GaAlCO in #156, under 20 GPa pressure / RPBE / volume: 11 Å³ per atom
ordered Sn0.5Ge0.5Se0.5Te0.5, 2D slab, +0.8% in-plane uniaxial strain perpendicular to the shortest lattice vector / DFT (PBE) (remark: doubtful) / E_vac − E_CBM: 3.2 eV
ordered Ta0.75Nb0.25NO in #8, biaxial ε∥ = -1%, (100) plane / DFT (PBEsol) / computed band gap: 2.0 eV
corundum V2O3 in R-3c, at 2 GPa / BLYP (remark: doubtful) / N(E) within ~0.2 eV of EF: 0.259 states/eV per atom / spin polarisation in the vicinity of the Fermi level: 30.66 %
BeVMn in Ama2 / DFT (PBEsol) / lattice parameter along the a axis: 7.275 Å / unit-cell parameter b: 7.681 Å / cell parameter along the c axis: 4.473 Å / D_calc: 6.106 g/cm^3 / mean distance to the closest neighbouring atom: 2.308 Å / shortest bond length from Mn to its first coordination sphere: 2.198 Å
Al3PAsSb in #44 / PBEsol0 / computed band gap: 2.4 eV
InAlO3 in #12 / SevenNet-l3i5 (machine-learned potential) (remark: without LO-TO splitting) / highest optical phonon frequency at Γ: 766 cm⁻¹
Co2Cu2Al in #44, -1.5% strain along [100], no Poisson relaxation / WC / N(E) within ~0.2 eV of EF: 0.657 states/eV per atom / spin polarisation in the vicinity of the Fermi level: -36.32 % / maximum atom-resolved spin moment: 1.470 μB
cubic cesium calcium bromide / DFT (PBEsol) / shear modulus (VRH average): 11.87 GPa / VRH-averaged elastic modulus E: 30.24 GPa / single-crystal elastic constant C11: 50.08 GPa / single-crystal elastic constant C12: 8.45 GPa / single-crystal elastic constant C44: 8.00 GPa
HfNiGe5 in #123 / MACE-MPA-0 (machine-learned potential) (remark: without LO-TO splitting) / highest optical phonon frequency at Γ: 175 cm⁻¹
Co3Al4 in #12 / r2SCAN meta-GGA / N(E) within ~0.2 eV of EF: 0.469 states/eV per atom
SnTiO3 in #38 / MACE-MPA-0 (machine-learned potential) / volume: 14 Å³ per atom
In2AlAs3 in I-4m2, -3% uniaxial strain along [110] / DFT (PBEsol) / minimum optical phonon frequency ω_min at the Γ point (imaginary modes negative): 41.50 cm⁻¹
CdSnSiGeO7 in #1, uniaxial strain ε = -2.4% along [010] / mBJ / effective mass of electrons: 0.40 m_e
high quartz (silica), biaxial ε∥ = +3%, (10-10) plane / HSE06@PBE / computed Eg (direct): 7.263 eV [measured: unstrained SiO2 (P42/mnm): optical gap 8.75 eV (single crystal, 290 K, optical absorption threshold)]
Fe6PtPd5 in #123 / DFT (PBE) / total magnetic moment per atom: 1.6 Bohr magnetons per atom